Simulation summary

1. rhombohedral FeCo in R3̄m: DFT (PBEsol) volume 10.9 Å³ per atom; vs expt.: FeCo (Pm-3m): volume = 11.66 Å³/atom (diffraction)